DFT results

| compound | space group | case | theory | remark | result | experiment |
|---|---|---|---|---|---|---|
| Pb3STe2 | Imm2 | on the lattice of Hg3STe2 | DFT-PBEsol | - | density of states N(E) averaged over approximately EF ± 0.2 eV 0.135 states/eV per atom | - |
| Ir2AlSi | Fm-3m | - | DFT-PBEsol | - | density of states N(E) averaged over approximately EF ± 0.2 eV 1.046 states/eV per atom; average vF 2.710 10⁵ m/s | - |
| GaAlTe3 | R32 | - | DFT-PBEsol | - | density of states N(E) averaged over approximately EF ± 0.2 eV 0.134 states/eV per atom; G_VRH 16.55 GPa; E_VRH 45.19 GPa; second-order elastic constant C11 85.52 GPa; second-order elastic constant C12 49.66 GPa; second-order elastic constant C13 35.62 GPa | - |
| RhAu | I4_1/amd | on the lattice of RhPt | r2SCAN+SOC | - | density of states N(E) averaged over approximately EF ± 0.2 eV 0.743 states/eV per atom; highest spin magnetic moment among all atomic sites 0.935 Bohr magnetons; max. abs. orbital moment on a single atom 0.037 Bohr magnetons | - |
| Y2InSn | Amm2 | - | DFT (LDA) | - | density of states N(E) averaged over approximately EF ± 0.2 eV 0.736 states/eV per atom; average vF 3.537 10⁵ m/s | - |
| ScZrAl | I4mm | - | DFT (r2SCAN) | - | density of states N(E) averaged over approximately EF ± 0.2 eV 0.729 states/eV per atom; average vF 3.471 10⁵ m/s; G_VRH 43.33 GPa; E_VRH 111.6 GPa; second-order elastic constant C11 145.7 GPa; second-order elastic constant C12 32.81 GPa | - |
| ordered TaW0.5Mo0.5P2 | Amm2 | - | rev-vdW-DF2 | - | density of states N(E) averaged over approximately EF ± 0.2 eV 0.376 states/eV per atom | - |
| LaNi3Cu2 | P6/mmm | +2.4% biaxial strain in the (0001) plane | DFT (LDA) | - | density of states N(E) averaged over approximately EF ± 0.2 eV 0.570 states/eV per atom | - |
| MgScPt | I4mm | on the lattice of MgScNi | DFT-PBEsol | - | density of states N(E) averaged over approximately EF ± 0.2 eV 0.602 states/eV per atom; average vF 4.740 10⁵ m/s; orientationally averaged unscreened plasma frequency 5.059 eV; basal-plane Drude plasma energy ħω_p 4.878 eV; ωp ∥ c 5.403 eV; direction-averaged ρλ 11.26 10⁻¹⁶ Ω m² | - |
| Mg3Sc2Os | P4/mmm | - | vdW-DF3-opt1 | - | density of states N(E) averaged over approximately EF ± 0.2 eV 0.426 states/eV per atom | - |
| MoRuIrO6 | P3m1 | +1% biaxial strain in the (0001) plane | PBEsol+U | - | density of states N(E) averaged over approximately EF ± 0.2 eV 0.252 states/eV per atom; spin polarization near EF 3.14 %; highest spin magnetic moment among all atomic sites 1.886 Bohr magnetons | - |
| TiTaGe | Pmmn | - | BEEF-vdW | - | density of states N(E) averaged over approximately EF ± 0.2 eV 0.672 states/eV per atom | - |
| ScTiN | P-6m2 | on the lattice of ScZrN | DFT (LDA) | doubtful: the average over energy may be far from the value at the Fermi level itself, and can even change the other way | density of states N(E) averaged over approximately EF ± 0.2 eV 0.646 states/eV per atom | - |
| Hf2VS3Se3 | R3 | - | rVV10 | - | density of states N(E) averaged over approximately EF ± 0.2 eV 0.524 states/eV per atom; spin polarization near EF 87.04 %; highest spin magnetic moment among all atomic sites 1.212 Bohr magnetons | - |
| NbW3 | P4/mmm | - | DFT-PBEsol | - | density of states N(E) averaged over approximately EF ± 0.2 eV 0.384 states/eV per atom; average vF 7.915 10⁵ m/s; G_VRH 130.1 GPa; E_VRH 339.3 GPa; total energy with respect to the Fm-3m structure 9.55 meV/atom; νH 0.304 | - |
| RhPt2Cu | Pmmm | - | DFT-PBEsol | - | density of states N(E) averaged over approximately EF ± 0.2 eV 1.320 states/eV per atom; average vF 2.598 10⁵ m/s; G_VRH 90.93 GPa; E_VRH 244.2 GPa; νH 0.343; longitudinal sound speed in the polycrystalline material 4.766 km s⁻¹ | - |
| Au2Sn | P4/nmm | - | DFT-PBEsol | - | density of states N(E) averaged over approximately EF ± 0.2 eV 0.328 states/eV per atom; orientationally averaged unscreened plasma frequency 7.035 eV; basal-plane Drude plasma energy ħω_p 6.937 eV; ωp ∥ c 7.227 eV; direction-averaged ρλ 10.77 10⁻¹⁶ Ω m²; product of resistivity and electron mean free path in the ab plane 11.03 10⁻¹⁶ Ω m² | - |
| B19 CdAu | Pmma | - | r2SCAN+SOC | - | density of states N(E) averaged over approximately EF ± 0.2 eV 0.292 states/eV per atom; average vF 12.11 10⁵ m/s | - |
| Zr2SbS | R3m | on the lattice of Ti2SbS | r2SCAN+rVV10 | - | density of states N(E) averaged over approximately EF ± 0.2 eV 0.454 states/eV per atom; average vF 6.205 10⁵ m/s | - |
| La2InGa3Al4 | Amm2 | - | hybrid DFT (HSE06) | - | density of states N(E) averaged over approximately EF ± 0.2 eV 0.445 states/eV per atom | - |
| SrAgSi3 | I4mm | on the lattice of SrAgGe3 | rSCAN | - | density of states N(E) averaged over approximately EF ± 0.2 eV 0.251 states/eV per atom | - |
| IrGe | P2_13 | - | DFT (LDA) | - | density of states N(E) averaged over approximately EF ± 0.2 eV 0.169 states/eV per atom | - |
| VRuCoSi3 | R3m | - | N12 | - | density of states N(E) averaged over approximately EF ± 0.2 eV 0.744 states/eV per atom | - |
| LiIn2BiS2 | I-4m2 | - | LAK | - | density of states N(E) averaged over approximately EF ± 0.2 eV 0.128 states/eV per atom | - |
| ordered Ta2.5Nb0.5C2 | P4/m | at 1.5 GPa | LDA+SOC | - | density of states N(E) averaged over approximately EF ± 0.2 eV 0.416 states/eV per atom | - |
| LaCoCd5 | P4/mmm | on the lattice of LaCoIn5 | DFT (r2SCAN) | - | density of states N(E) averaged over approximately EF ± 0.2 eV 0.712 states/eV per atom; spin polarization near EF -2.40 %; highest spin magnetic moment among all atomic sites 1.946 Bohr magnetons | - |
| α-Ti | - | +0.5% biaxial strain in the (10-10) plane | DFT-PBEsol | - | density of states N(E) averaged over approximately EF ± 0.2 eV 1.137 states/eV per atom; average vF 2.686 10⁵ m/s; orientationally averaged unscreened plasma frequency 3.909 eV; direction-averaged ρλ 11.48 10⁻¹⁶ Ω m²; E(ε) − E(0) 0.536 meV/atom; average in-plane stress (σxx + σyy)/2 (tensile > 0) 0.910 GPa | unstrained Ti (P63/mmc): plasma energy 2.52 eV (Drude fit by eye to infrared optical constants) |
| MgCeSn | I4/mmm | +3% biaxial strain in the (100) plane | DFT (r2SCAN) | - | density of states N(E) averaged over approximately EF ± 0.2 eV 0.443 states/eV per atom; spin polarization near EF 39.98 %; highest spin magnetic moment among all atomic sites 1.060 Bohr magnetons; E(ε) − E(0) 14.91 meV/atom; average in-plane stress (σxx + σyy)/2 (tensile > 0) 2.714 GPa | unstrained MgCeSn (Pnma): ordered moment 1.45 μB (for Ce, 2 K, neutron powder diffraction) |
| Ba2Sc2P2N | I4/mmm | - | DFT-PBEsol | - | density of states N(E) averaged over approximately EF ± 0.2 eV 0.488 states/eV per atom; G_VRH 21.75 GPa; E_VRH 51.08 GPa; second-order elastic constant C11 148.7 GPa; second-order elastic constant C12 37.06 GPa; second-order elastic constant C13 9.26 GPa | - |
| Ti3SnC | Pm-3m | - | DFT (r2SCAN) | - | density of states N(E) averaged over approximately EF ± 0.2 eV 1.120 states/eV per atom; G_VRH 21.05 GPa; E_VRH 60.48 GPa; second-order elastic constant C11 175.4 GPa; second-order elastic constant C12 149.8 GPa; second-order elastic constant C44 29.44 GPa | - |
| Cu2IrMg | P4/mmm | - | hybrid DFT (HSE06) | - | density of states N(E) averaged over approximately EF ± 0.2 eV 0.420 states/eV per atom; average vF 5.829 10⁵ m/s | - |
| Zr2Si3 | Fdd2 | - | hybrid DFT (HSE06) | - | density of states N(E) averaged over approximately EF ± 0.2 eV 0.422 states/eV per atom | - |